Computed values

ZrZnAl2 (P4/mmm), on the lattice of ZrAuAl2 by PET-OMAD-S (machine-learned potential) (remark: without LO-TO splitting) => highest optical phonon frequency at Γ 303 cm⁻¹
tetragonal Ga₂CO (I4̄2d) by SevenNet-0 (machine-learned potential) (remark: without LO-TO splitting) => highest optical phonon frequency at Γ 691 cm⁻¹
trigonal HfSn₃S₇Se (P3m1) by r2SCAN+rVV10 (remark: without LO-TO splitting) => highest optical phonon frequency at Γ 359 cm⁻¹
TaNb2Al9 (Fmmm) by PET-MAD-S 1.6 (machine-learned potential) (remark: without LO-TO splitting) => highest optical phonon frequency at Γ 374 cm⁻¹
tetragonal Al₃NAs₂ (I4̄m2), (001) in-plane biaxial strain of +4.5% by PBEsol (remark: without LO-TO splitting) => highest optical phonon frequency at Γ 445 cm⁻¹
L12 TaIr₃, at 4 GPa by r2SCAN (remark: without LO-TO splitting) => highest optical phonon frequency at Γ 183 cm⁻¹
tetragonal Hf₂NbAu (P4/mmm) by r2SCAN (remark: without LO-TO splitting) => highest optical phonon frequency at Γ 195 cm⁻¹
orthorhombic V₃WSi₂ (Fmm2) by HSE06 (remark: without LO-TO splitting) => highest optical phonon frequency at Γ 509 cm⁻¹
tetragonal NaCa₂AsO (P4/mmm) by MACE-MPA-0+D3(BJ) (machine-learned potential) (remark: without LO-TO splitting) => highest optical phonon frequency at Γ 456 cm⁻¹
rhombohedral ordered Ta₁.₅Nb₁.₅Ir (R32) by PBEsol (remark: without LO-TO splitting) => highest optical phonon frequency at Γ 294 cm⁻¹
EuPtSn2Si (I4mm) by HISS (remark: without LO-TO splitting) => highest optical phonon frequency at Γ 374 cm⁻¹
TiCuGeSi (P4/nmm) by HSE06 (remark: without LO-TO splitting) => highest optical phonon frequency at Γ 342 cm⁻¹
wulfenite (PbMoO₄) (I4₁/a) by PBEsol (remark: without LO-TO splitting) => highest optical phonon frequency at Γ 867 cm⁻¹; vs measured: highest zone-centre phonon = 876 cm⁻¹ (tetragonal wulfenite, powder, Raman spectroscopy)
rhombohedral ordered Si₀.₇₅Ge₀.₂₅O₂ (R3̄) by r2SCAN (remark: without LO-TO splitting) => highest optical phonon frequency at Γ 833 cm⁻¹
monoclinic BaOCl (C2/m) by HSE06+D3 (remark: without LO-TO splitting) => highest optical phonon frequency at Γ 892 cm⁻¹
tetragonal PbO₂ (I4₁/amd), (100) in-plane biaxial strain of -3% by PET-MAD-S 1.6 (machine-learned potential) (remark: without LO-TO splitting) => highest optical phonon frequency at Γ 711 cm⁻¹; vs measured: unstrained PbO2 (P42/mnm): highest zone-centre phonon = 653 cm⁻¹ (Raman)